Calculated properties

## CsClO4 [P4/n]
DFT-r2SCAN results
volume per atom: 18.2 A^3/atom
observed: CsClO4 (F-43m): volume = 21.01 Å³/atom (diffraction)

## In5B6 [C2/m]
DFT-r2SCAN results
theoretical band-gap energy: 0.00 eV

## Rb2CuFeCl6 [Fm-3m]
HSE06+D3 results
theoretical band-gap energy: 1.76 eV

## CsPdF4 (100) surface [C2/c]
DFT-r2SCAN results
ionisation energy: 4.49 eV

## Ba3Mn4Zn3As4Te4 [I-4m2], double counting: following, kelvin: 600
r2SCAN+DMFT at 600 K results
magnetic-ion PDOS normalized to the total DOS at the poorer DMFT gap edge (0 when the gap is absent or determined by a wide band): 12 %

## Hf4Mn5NiSi2 [Amm2]
DFT-r2SCAN results
enthalpy of formation: -0.46 eV/atom

## BaZrNbSe5 [P-1]
DFT-r2SCAN results
remark: the magnetic order is undecided
net magnetization: 0.04 μB per atom

## CuFe2O2F4 [P42/mnm]
r2SCAN+U results
net magnetization: 0.00 μB per atom

## MnPd [P4/mmm]
DFT-r2SCAN results
mass density: 9.02 g/cc
energy relative to competing phases: 155 meV per atom
atomization energy per atom: 4.05 eV/atom
Fermi-level density of states: 0.25 per eV per atom

## Rb2AgNbS4 [Fddd]
HSEsol results
enthalpy of formation: -1.13 eV/atom

## CoFe2In3AlO10 [R3m]
r2SCAN+U results
E(lowest non-FM order) − E(FM): -152 meV per magnetic atom

## Sr4Ni3O9 [P321]
r2SCAN+U results
enthalpy of formation: -2.10 eV/atom

## CaFeIn3O4 [R-3m]
DFT-r2SCAN results
enthalpy of formation: -1.60 eV/atom

## Lu4Cu2O7 [P21/m]
DFT-r2SCAN results
theoretical band-gap energy: 2.74 eV

## Y2MoN4 [I4/mmm]
DFT-r2SCAN results
theoretical band-gap energy: 0.00 eV

## Co3Ni20B6 [Fm-3m]
DFT-r2SCAN results
modulus of elasticity in shear: 99 GPa
modulus of elasticity in tension: 260 GPa

## V4BeC4 [I4/m]
DFT-PBEsol results
enthalpy of formation: -0.38 eV/atom

## CrRuO5 [Imm2]
r2SCAN+rVV10 results
volume per atom: 11.0 A^3/atom

## Mn3Ge2Sb8 [R-3]
DFT-r2SCAN results
modulus of elasticity in shear: 26 GPa
modulus of elasticity in tension: 65 GPa

## CuInXeBr4 [C2/c]
r2SCAN+rVV10 results
enthalpy of formation: -0.66 eV/atom

## Fe2PdAl3 [C2/m]
DFT-r2SCAN results
volume per atom: 13.2 A^3/atom

## Cu3Ge [Pm-3m]
DFT-r2SCAN results
net magnetization: 0.00 μB per atom

## FeAl2 [Fddd]
DFT-r2SCAN results
modulus of elasticity in shear: 56 GPa
modulus of elasticity in tension: 146 GPa

## Ca2Al5F19 [P-1], no spin
DFT-r2SCAN results
mass density: 3.24 g/cc
atomization energy per atom: 5.43 eV/atom